Computed values

Measurements on AgGaSe2 (I-42d) find a band gap of 1.8 eV (powder, optical band gap). chalcopyrite AgGaSe$_2$ (space group #122) (r2SCAN-optimized structure) was studied in r2SCAN0, where its calculated smallest valence-to-conduction band separation at the same k-point equals 2.31 eV.
B11 ZrAg (space group #129) (r2SCAN-optimized structure) was studied in RPA (remark: from hcp Zr), where its formation enthalpy equals -0.12 eV atom⁻¹.
Within B3LYP, Sm$_2$Mn$_3$Sb$_4$S$_{12}$ (space group #12) (remark: 4f moments left out) is found to have a spin magnetic moment of Mn of 4.36 Bohr magnetons.
calcite-type GaBO3 (space group R-3c) (on the r2SCAN structure) was studied in QSGW, where its calculated energy gap equals 8.68 eV.
When AgI (P63mc) is measured, the formation enthalpy is -14.9 kcal/mol, or -0.323 eV/atom (hexagonal). β-AgI was studied in r2SCAN, corrected for spin-orbit coupling, where its formation enthalpy equals -0.29 eV atom⁻¹.
Within PBE+D3, CaFeSi$_2$O$_6$ (space group #15) is found to have a spin magnetic moment of Fe of 3.40 Bohr magnetons.
Within mTASK, CuFeSe$_2$ (space group #111) (r2SCAN-optimized structure) is found to have a calculated energy gap of 1.13 eV.
In the lab, NbI5 (P-1) shows a = 7.591, b = 10.322, c = 6.977 Å (X-ray diffraction, on the paper's own axes). NbI$_5$ (space group #2) was studied in r²SCAN, where its cell parameter a equals 7.263 angstrom, its b equals 7.844 angstrom, its length of lattice vector c equals 10.595 angstrom, its angle between the b and c axes equals 109.22 degrees, its β equals 91.12 degrees and its unit cell angle ∠(a, b) equals 116.05 degrees.
Within HSE, GdAlO$_3$ perovskite (space group #62) (r2SCAN-optimized structure) (remark: on the structure from r²SCAN, of the electrons alone, at long wavelengths) is found to have an index of refraction of 1.98 and a birefringence of 0.0278.
When LaB6 (Pm-3m) is measured, the C44 is 90.1 GPa (single crystal, 300 K, sound velocity). LaB$_6$ (space group #221) was studied in PBE+D3, where its C$_{33}$ equals 492 GPa, its C$_{44}$ equals 94.7 GPa and its C$_{66}$ equals 94.7 GPa.
When MgO (Fm-3m) is measured, the zone-centre TO phonon is 398 cm⁻¹ (table mostly at 300 K). Within PET-MAD, harmonic, on a structure that the potential relaxed and DFT didn't, rock-salt MgO is found to have a long-wavelength transverse optical (TO) phonon frequency of 404 1/cm.
Experiment gives Ag7PbP3S12 (P21/c) a volume of 21.37 Å³/atom (293 K, diffraction). Ag$_7$PbP$_3$S$_{12}$ (space group #14) was studied in vdW-DF3-opt2, where its V/N equals 21.3 Å³/atom.
Within GGA-PBE, CsYTe$_3$O$_8$ (space group #148) is found to have a formation enthalpy of -1.68 eV atom⁻¹.
When TlCuSe2 (I-42d) is measured, a = 5.844, c = 11.65 Å (chalcopyrite, 298 K, low-temperature form). Within optB88-vdW, chalcopyrite TlCuSe$_2$ is found to have a cell parameter a of 5.957 angstrom and a length of lattice vector c of 11.998 angstrom.
Within revPBE, Ce3Al (space group P63/mmc) is found to have a spin magnetic moment of Ce of 0.55 Bohr magnetons.
Within optB88-vdW, filled skutterudite LaRu$_4$Sb$_{12}$ is found to have a C$_{33}$ of 186 GPa, a C$_{44}$ of 38.4 GPa and a C$_{66}$ of 38.4 GPa.
In experiments on Cs2AgBiCl6 (Fm-3m), the volume is 31.43 Å³/atom (293 K, diffraction). Within PBE+D3, Cs$_2$AgBiCl$_6$ double perovskite is found to have a V/N of 31.5 Å³/atom.
Within LAK, cubic Cs$_2$AgSbCl$_6$ is found to have a calculated energy gap of 1.96 eV.
Within HSE, Heusler Mn2VGa (space group Fm-3m) is found to have a formation enthalpy of -0.35 eV atom⁻¹.
Measurements on AuI (P42/ncm) find a volume of 32.48 Å³/atom (diffraction). Within PBE0, AuI (space group #138) is found to have a V/N of 41.1 Å³/atom.
Experimentally, FeCO3 (R-3c) has a shear modulus of 51 GPa (siderite, isotropic polycrystalline average), a Poisson's ratio of 0.32 (siderite), a C11 of 229 GPa (by Brillouin spectroscopy), a C12 of 112 GPa (by Brillouin spectroscopy) and a C13 of 75 GPa (by Brillouin spectroscopy). Experimentally, FeCO3 (siderite, R-3c) has a Young's modulus of 125 GPa (film, 298 K, average, polycrystalline corrosion scale grown on carbon steel, Vickers micro-indentation). Within revPBE+D3, siderite (FeCO$_3$) (remark: D3 may have made this false) is found to have an orientation-averaged shear modulus G of 46.1 GPa, a polycrystalline elastic modulus E of 122 GPa, an effective isotropic Poisson ratio of 0.322, a C$_{11}$ of 221 GPa, a C$_{12}$ of 103 GPa and a C$_{13}$ of 73.8 GPa.
As measured, InN (P63mc) has a bulk modulus of 139 GPa (wurtzite, from measured elastic constants). Within revPBE, wurtzite InN (space group P63mc) is found to have a bulk elastic modulus of 115 GPa.
LaCoGe$_3$ (space group #107) was studied in vdW-DF2, where its spin magnetic moment of Co equals 0.00 Bohr magnetons.
Within optB86b-vdW, C15 ZrMo2 (space group Fd-3m) is found to have a C$_{33}$ of 265 GPa, a C$_{44}$ of 64.6 GPa and a C$_{66}$ of 64.6 GPa.